Computed values

According to PBEsol, monoclinic O16Sc7Sr4Y (Pm) has a bulk modulus B of 149 GPa.
According to r2SCAN+rVV10, rhombohedral AgCaClS (R3m) (remark: without LO-TO splitting) has a highest Γ-point phonon frequency of 254 cm^-1.
At the optB88-vdW level, Ga3In2Bi5 (I-4m2) (+0.8% biaxial strain in the (100) plane) shows a density of states N(E) averaged over approximately EF ± 0.2 eV of 0.148 states/eV per atom.
At the PBEsol level, trigonal C5Mo2Ta2W (P3m1) (remark: doubtful: the average over energy may be far from the value at the Fermi level itself, and can even change the other way) shows a density of states N(E) averaged over approximately EF ± 0.2 eV of 0.418 states/eV per atom.
At the PBEsol level, monoclinic Bi2MgO4 (C2/m) (remark: without LO-TO splitting) shows a highest Γ-point phonon frequency of 510 cm^-1.
According to PBEsol, rhombohedral As2Ca4HI (R-3m) has a ΔEf of -1.16 eV atom⁻¹.
At the PET-MAD-S 1.6 (machine-learned potential) level, In2Ga2AsSb3 (Cm) (at 3 GPa) (remark: without LO-TO splitting) shows a highest Γ-point phonon frequency of 254 cm^-1.
At the r2SCAN level, SnSiO4 (Cmmm) (+2% biaxial strain in the (010) plane) shows a longest Si–X distance (X = first-shell neighbor) of 1.884 angstrom and a strain along the (010) plane normal of -0.427 %.
According to rVV10, monoclinic GeO6Pt2 (C2/m) has an atomic volume of 12.0 Å^3/atom.
At the LDA level, Zn3AsBr3 (Pm) shows a calculated band gap Eg of 0.95 eV.
At the evGW0@r2SCAN level, rhombohedral O3SiSn (R-3) (at the lattice parameters of ZnSiO3) (remark: doubtful: a control may not isolate what it is meant to, or may not be quite as described) shows a calculated band gap Eg of 1.57 eV.
According to HSEsol, RhCuTe4 (P2/m) (+0.8% uniaxial strain along [100]) has a calculated band gap Eg of 0.00 eV.
According to r2SCAN, cubic As4Hf3 (I-43d) has a density of states N(E) averaged over approximately EF ± 0.4 eV of 0.161 states/eV per atom.
At the SG4 level, tetragonal Cu5Rh (P4/mmm) shows a calculated band gap Eg of 0.00 eV.
According to r2SCAN, rhombohedral NbO3Rb (R3m) has a highest zone-center phonon frequency of the computed cell of 850.8 cm^-1.
At the PBEsol level, SrYAgTe3 (Cmcm) shows a ΔEf of -1.22 eV atom⁻¹.
At the LDA level, Ta4Ge3P (C2) shows a density of states N(E) averaged over approximately EF ± 0.4 eV of 0.711 states/eV per atom.
At the PBEsol level, orthorhombic Cl3Cs2IMg (Immm) shows an average electron effective mass of 0.38 m_0.
At the r2SCAN level, trigonal Bi2CaMg2 (P-3m1) shows an atomic volume of 30.1 Å^3/atom. In the lab, it shows a volume of 29.57 Å³/atom (173 K, diffraction).
At the evGW0@PBEsol level, rhombohedral AlO6ScZn3 (R3m) shows a calculated band gap Eg of 4.30 eV.
According to LDA, monoclinic F5S2Si (C2/m) (at the lattice parameters of SiSe2F5) has a density of states N(E) averaged over approximately EF ± 0.2 eV of 0.177 states/eV per atom.
At the HSE06 level, tetragonal BiFK2O3 (I4mm) shows an atomic volume of 16.7 Å^3/atom.
According to r2SCAN, BeZnS2 (R3m) (-1.6% biaxial strain in the (0001) plane) has a total energy per atom referenced to zero strain of 5.397 meV/atom and an average in-plane stress (σxx + σyy)/2 (tensile > 0) of -3.050 GPa.
At the r2SCAN level, orthorhombic As3Co4La2Sb (Amm2) shows a density of states N(E) averaged over approximately EF ± 0.4 eV of 0.501 states/eV per atom, a spin polarization near the Fermi level of -6.90 %, a highest zone-center phonon frequency of the computed cell of 265.6 cm^-1, a max. atomic spin moment ms of 1.042 μ_B and a mixing energy relative to LaCo2As2 and LaCo2Sb2 in the I4/mmm structure of 13.27 meV/atom.
At the vdW-DF3-opt2 level, hexagonal Au5Si (P-62m) shows a density of states N(E) averaged over approximately EF ± 0.2 eV of 0.346 states/eV per atom.
According to r2SCAN, Ti2GeN (P63/mmc) has a phonon-limited basal-plane resistivity at 300 K of 15.66 μΩ cm, a phonon-limited electrical resistivity ρc at 300 K of 42.84 μΩ cm, a dimensionless electron–phonon coupling λel-ph of 0.468 and a mean free path le of conduction electrons at 300 K of 5.463 nm.
According to HISS, orthorhombic AuNb2Pt (Cmmm) has a density of states N(E) averaged over approximately EF ± 0.2 eV of 0.419 states/eV per atom and a ⟨vF⟩ of 6.308 10⁵ m/s.
At the GAM level, cubic BNi3Zr (Pm-3m) shows a Poisson's ratio from the Hill-averaged bulk and shear moduli of 0.345, a longitudinal sound velocity vl (polycrystalline) of 5.993 km/s, a transverse sound velocity vt of the polycrystalline aggregate of 2.913 km/s and a Debye temperature (elastic) of 425.4 K.
According to HSE06, NbGa3 (I4/mmm) (remark: without LO-TO splitting) has a highest Γ-point phonon frequency of 249 cm^-1.
According to r2SCAN, orthorhombic InN2Y (Pmn21) has an average electron effective mass of 0.27 m_0.
At the MACE-MPA-0 (machine-learned potential) level, rhombohedral B2GeO6Pb (R-3) (at the lattice parameters of CaB2GeO6) (remark: without LO-TO splitting) shows a highest Γ-point phonon frequency of 1256 cm^-1.
According to PET-OMAD-S (machine-learned potential), tetragonal S2Sn (I4/mcm) has an atomic volume of 21.7 Å^3/atom.